Simulation summary

DFT-LDA gives a sheet of VSnSe4 (-1% uniaxial strain along a shortest lattice vector) a magnetization M of 0.00 μ_B/atom. GGA-PBE gives Zr$_3$Ti$_3$CrN$_7$ (zirconium titanium chromium nitride) (space group #8) a magnetization M of 0.17 μ_B/atom. LAK predicts that TiVO$_4$ (titanium vanadium oxide) (space group #113) (+1% biaxial strain in the (001) plane) has a magnetization M of 0.17 μ_B/atom. DFT-LDA predicts that the Ni-Au compound Ni$_3$Au (space group #44) (+1.5% biaxial strain in the (010) plane, other dimensions held) has a magnetization M of 0.40 μ_B/atom. Experiment gives unstrained Ni0.75Au0.25 (alloy, Fm-3m) a saturation moment per atom of 0.32 μB (quenched solid solution, from saturation magnetisation extrapolated to 0 K). LDA (VWN) predicts that AuMn (space group Pm-3m) (remark: not the ground state) has a magnetization M of 1.97 μ_B/atom. r²SCAN predicts that the Pt-Ni compound PtNi (space group #166) has a magnetization M of 0.54 μ_B/atom. When Ni0.5Pt0.5 (alloy, Fm-3m) is measured, the saturation moment per atom is 0.22 μB (average moment per atom). WC predicts that the Fe-Pd-Co compound FePdCo$_2$ (space group #139) (-1.2% biaxial strain in the (001) plane) has a magnetization M of 1.62 μ_B/atom. GGA-PBE gives Ru2Co4NiPt (space group P2/m) (-3% biaxial strain in the (010) plane) a magnetization M of 0.86 μ_B/atom. PBE+U gives CaGdPtSi$_3$ (calcium gadolinium platinum silicide) (space group #69) a magnetization M of 0.00 μ_B/atom. rev-vdW-DF2 predicts that PtSe$_2$Te$_2$Ti (space group #164) (at 2 GPa) has a magnetization M of 0.05 μ_B/atom. GGA-PBEsol gives Mo3Ru3Co (space group R3m) (+1.5% biaxial strain in the (0001) plane) a magnetization M of 0.13 μ_B/atom. GGA-PBE gives Cr$_3$Li$_2$O$_8$Te (space group #166) a magnetization M of 0.57 μ_B/atom. DFT-LDA predicts that GdOBr (space group P4/nmm) (-2% biaxial strain in the (001) plane) has a magnetization M of 2.33 μ_B/atom. GGA-PBE gives tetrataenite (FeNi) a magnetization M of 1.57 μ_B/atom. As measured, Fe0.5Ni0.5 (alloy, Fm-3m) has a saturation moment per atom of 1.65 μB (magnetisation). GGA-PBEsol gives Sr2MnFeO6 (space group P4/mmm) (-0.75% biaxial strain in the (001) plane) a magnetization M of 0.65 μ_B/atom. SCAN predicts that Li$_2$HfCoP$_2$ (lithium hafnium cobalt phosphide) (space group #115) has a magnetization M of 0.17 μ_B/atom.